Task: estimate the r2SCAN result for CNTi₂ [No. 166].
Answer: particle elongation (Gibbs–Wulff construction) 1, flatness of the Wulff construction 1, percentage of total facet area from the dominant form in the equilibrium morphology 100 %, mean specific surface energy of the Wulff polyhedron 1.571 J m-2, formation energy E_f of 5 nm NPs -1.356 eV atom⁻¹ and Wulff shape sphericity Ψ 0.81

Task: estimate the r²SCAN+rVV10 result for Mg₄Ni₅Sb₄ [No. 160].
Answer: particle elongation (Gibbs–Wulff construction) 1, flatness of the Wulff construction 1.05, percentage of total facet area from the dominant form in the equilibrium morphology 33 %, mean specific surface energy of the Wulff polyhedron 1.234 J m-2, formation energy E_f of 5 nm NPs -0.208 eV atom⁻¹ and Wulff shape sphericity Ψ 0.95

Q: What does r2SCAN give for NPtTi₃ [No. 167]?
A: The particle elongation (Gibbs–Wulff construction) is 1, the flatness of the Wulff construction is 1, the percentage of total facet area from the dominant form in the equilibrium morphology is 24 %, the mean specific surface energy of the Wulff polyhedron is 2.374 J m-2, the formation energy E_f of 5 nm NPs is -1.107 eV atom⁻¹ and the Wulff shape sphericity Ψ is 0.97.

Q: What does r2SCAN give for Cu₄Ge₄Sr₃ (114) [No. 71]?
A: The surface formation energy is 0.74 J m-2.

Q: What does r²SCAN+rVV10 give for orthorhombic LaO₃Sc [No. 62]?
A: The magnetization M is 0.00 μB/atom.

Task: estimate the RPBE result for Bi₂InSe₄ [No. 166] (remark: on (0001)).
Answer: RPBE electric double-layer capacitance 13.6 μF/cm² and zero-charge potential calculated with the RPBE functional -0.05 V

Q: What does r²SCAN+rVV10 give for InPt₂Se₃ [No. 164]?
A: The bulk modulus B is 63 GPa.

Experimentally, RuTe2 (Pnnm) has a volume of 22.66 Å³/atom (diffraction).
Task: estimate the r2SCAN result for marcasite-type RuTe₂ (treated as non-magnetic).
Answer: average volume per atom 23.1 Å³ per atom

Task: estimate the HSE06 result for Ba₄Mn₃O₁₀ [No. 64].
Answer: magnetization M 0.00 μB/atom

Q: What does r2SCAN give for the (10-2) surface of LaSb3O9 [P21/m]?
A: The surface formation energy is 0.98 J m-2.

Task: estimate the r2SCAN result for Mg₂Pt₃Sn₂ (011̄8) [No. 160].
Answer: surface formation energy 0.93 J m-2

Q: What does r²SCAN+rVV10 give for BiGaTe2 [R-3m]?
A: The modulus of rigidity (G) is 32 GPa and the tensile modulus is 75 GPa.

Q: What does r2SCAN give for BaPd2S4 [P21/m]?
A: The formation enthalpy is -1.01 eV atom⁻¹.

Task: estimate the r²SCAN+rVV10 result for Bi₂₄OsS₄₈Sb₇ (11̄1) [No. 1].
Answer: surface formation energy 0.44 J m-2

In experiments on GeMgN2 (Pna21), the band gap is 4.28 eV (film, optical transmittance).
Task: estimate the HSE06 result for wurtzite-derived GeMgN₂.
Answer: computed E_g (direct) 4.15 eV and bandgap calculated with spin–orbit coupling (SOC) 4.15 eV

Task: estimate the r2SCAN result for KNaTe [No. 62].
Answer: position of the hole polaron level relative to the valence band edge 0.46 eV and E_ST(h⁺) 0.101 eV

Task: estimate the r2SCAN result for BiMnPd₆ [No. 123].
Answer: average volume per atom 16.1 Å³ per atom

Task: estimate the HSE06 result for S₄SeZn₅ [No. 82].
Answer: magnetization M 0.00 μB/atom

Q: What does r²SCAN+rVV10 give for Ba₂CuPt [No. 38]?
A: The bulk modulus B is 33 GPa.

Q: What does a hydrogen-like model (on r²SCAN's band mass) give for the point defect Sb_Ge in diamond-cubic Ge [No. 227] (remark: a hydrogen-like estimate)?
A: The depth of the defect donor level from the conduction band edge (HSE06 hybrid functional) is 0.00 eV and the min(E_T − E_V, E_C − E_T) for the deepest defect level in HSE06 is 0.00 eV.

Q: What does r²SCAN+rVV10 give for O₅Sc₆ (101̄) [No. 12]?
A: The work function Φ is 2.66 eV.

Q: What does the study of a defect (r²SCAN, against HSE06's band edges) give for interstitial C in Sr2La2O5 [Cmce]?
A: The defect formation energy E_f (E_F at midgap, most favorable chemical potentials) is 3.17 eV and the interstitial formation energy at mid-gap (elemental reference) is 3.17 eV.

Q: What does r2SCAN give for NaCdGeAs2 [P-1]?
A: The mass density is 4.83 g/cm3, the energy relative to competing phases is 24 meV/atom and the atomization energy per atom is 2.66 eV atom⁻¹.

Task: estimate the r2SCAN result for CeMg₂Rh (131) [No. 63].
Answer: work function Φ 3.21 eV